crystal	space group	functional	modulus of rigidity [GPa]	Young's modulus [GPa]	Poisson's ratio σ	density [g/cm3]	bulk modulus −V(∂P/∂V) [GPa]	universal anisotropy	observed
Al3NiSn2Y3	P-62m	r2SCAN	49.5	123	0.24	5.53	78.8	0.77	-
Mg2Mn3O7	P-1	r²SCAN+U	38.4	106	0.38	4.23	140	12	-
CCo2SiY	Cmcm	r2SCAN	102	258	0.26	6.38	180	0.32	-
C4H6N2O6	P-1	r²SCAN+rVV10	8.9	23.4	0.31	1.90	17.2	6.0	-
C5H9NO2	P212121	r²SCAN+rVV10	8.6	22.6	0.31	1.47	19.1	1.2	-
Cr2TiS4	Cm	r2SCAN	46.7	115	0.23	3.90	70.7	0.50	-
solid ethanol (C2H6O)	Pc	r²SCAN+rVV10	5.3	13.7	0.29	1.12	10.1	1.2	-
Ge2LaNi2Zr	P-3m1	r2SCAN	61.7	157	0.27	7.42	115	0.36	-
CuNi4Zn5	P4/mmm	r2SCAN	58.3	156	0.34	8.84	161	4.3	-
Ca2Ge4Ir3Ni	P-4m2	r2SCAN	30.4	84.8	0.39	9.45	131	0.67	-
NiGe(BO3)2	R-3	r²SCAN+U	111	281	0.26	4.82	185	0.75	-
As2PSSc4	P2/m	r2SCAN	68.3	166	0.22	4.21	97.7	0.30	-
trigonal BaSi2	P-3m1	r2SCAN	41.9	100	0.20	4.20	53.8	1.1	density 4.26 g/cm³ (high-pressure form, EuGe2 type); BaSi2 (Pnma): bulk modulus 27.9 GPa
Al3La2Pt4Sc	P-4m2	r2SCAN	21.9	61.8	0.41	9.70	113	1.1	-
La4Mn3O12Ti	P-1	r²SCAN+U	66.5	174	0.31	6.36	147	0.58	-
NiSi2Zr6	P-62m	r2SCAN	62.4	161	0.29	6.32	126	0.17	-
BeBr5Cs3	I4/mcm	r²SCAN+rVV10	9.0	22.6	0.25	4.11	15.2	0.36	-
Au4Ba3	Immm	r2SCAN	15.8	41.5	0.32	8.93	37.5	0.26	-
Zr3Al2N	P4132	r2SCAN	91.8	228	0.24	5.64	149	0.00	-
C14H10BrNO2	Cc	r²SCAN+rVV10	5.5	14.4	0.30	1.69	11.9	1.5	-
CuC10N4H4S4Cl2	P-1	r²SCAN+rVV10	9.6	24.6	0.28	2.21	14.6	4.8	-
Hf2Mn3Ge4	Fmmm	r2SCAN	101	244	0.21	9.80	140	0.15	-
AuPd4V	Pmmm	r2SCAN	64.1	172	0.34	12.4	178	0.86	-
O13V6	C2/m	r²SCAN+U	73.7	194	0.32	3.92	175	0.39	density 3.9 g/cm³ (monoclinic)